First-principles data

Crystal & Space group & System & Functional & Calculated band gap [eV] & measured \\
\hline
CaCoSb$_2$ & #129 & - & HISS & 0.00 & - \\
CrB-type scandium monosilicide (100) surface & - & 7.9 Å thick film & r²SCAN+D3(BJ)-ATM & 0.00 & bulk ScSi (Cmcm): band gap 0 eV (metallic, no gap) \\
In$_6$AsSb$_5$ & #38 & - & PBEsol & 0.00 & - \\
La2AgAs2O & C2/m & - & r²SCAN0 & 1.17 & - \\
RuCoNi$_2$ (11$\bar{2}$0) surface & #187 & 6.4 Å thick film & HSE06 & 0.00 & - \\
Zr$_2$Te (100) surface & #12 & 15.2 Å thick film & HSE06 & 0.00 & - \\
Al2CO & I-42d & (110) surface, 4.7 Å film & HSEsol & 1.29 & - \\
Ca$_2$Pd$_2$Cu (100) surface & #43 & 4.8 Å thick film & r2SCAN & 0.00 & - \\
MgYPt$_4$Al$_2$ (11$\bar{2}$0) surface & #166 & 4.3 Å thick film & HSE06 & 0.00 & - \\
Mg4Zr5 & I4/mmm & (100) surface, 18.8 Å film & HSE12s & 0.00 & - \\
stetindite (cerium(IV) orthosilicate) & - & (110) slab, 9.9 Å thick film & r2SCAN & 1.76 & - \\
V$_2$Mo$_5$ & #12 & - & HISS & 0.00 & - \\
CsVSe$_3$ (110) surface & #20 & 12.9 Å thick film & HSE06 & 0.00 & - \\
La$_6$AgIn$_5$ (100) surface & #65 & 8.2 Å thick film & optPBE-vdW & 0.00 & - \\
ordered Hf$_{0.5}$Ti$_{1.5}$BiP (11$\bar{2}$0) surface & #156 & 3.7 Å thick film & HSE06 & 0.00 & - \\
YTe$_2$ & - & (100)-oriented film, t ≈ 11 Å, outermost Te atoms replaced with Se & HSEsol & 0.00 & - \\
NaBaSrO$_6$I & #216 & - & HSE06 & 3.62 & - \\
hafnium germanate (HfGeO$_4$) & #65 & - & r2SCAN & 2.26 & - \\
Mg4Sc5Al & P4/mmm & (110) surface, 9.9 Å film & PBEsol & 0.00 & - \\
InAlTe$_3$ (010) surface & #14 & 12.2 Å thick film & HSE12+SOC & 1.64 & - \\
TiRuO3 & P21/m & (010) surface, 11.0 Å film & HSE06 & 1.71 & - \\
AlKFr2Cl6(110) slab & Fm-3m & 15.0 Å film & N12-SX & 5.26 & - \\
Li3PS4 & I-42m & - & PBEsol & 2.83 & - \\
ZrSSe & #36 & - & HSE06+D3(BJ) & 1.39 & ZrSSe (alloy, P-3m1): band gap 1.32 eV (optical absorption) \\
lithium hexafluoroplatinate(IV) (Li$_2$PtF$_6$) & #136 & (100) slab, 9.3 Å thick film & HISS & 2.09 & - \\
TiNbMo$_4$Ru$_2$ (11$\bar{2}$0) surface & #166 & 8.8 Å thick film & HSE06 & 0.00 & - \\
NiAuIn$_4$ & #123 & - & HSE06 & 0.00 & - \\
WV$_3$Se$_8$ & #8 & two-dimensional crystal, 2-layer slab & r²SCAN+D3(BJ) & 0.00 & - \\
Au3Ag3Al2 & P-62m & - & r2SCAN & 0.00 & - \\
Ba2SrAg & Pnma & (100) surface, 8.5 Å film & LDA & 0.00 & - \\
η-AuSn$_4$ (100) surface & #68 & 13.1 Å thick film & MVS & 0.00 & - \\
TiAlN$_2$ (11$\bar{2}$0) surface & #166 & 4.3 Å thick film & PBEsol+DMFT & 0.00 & - \\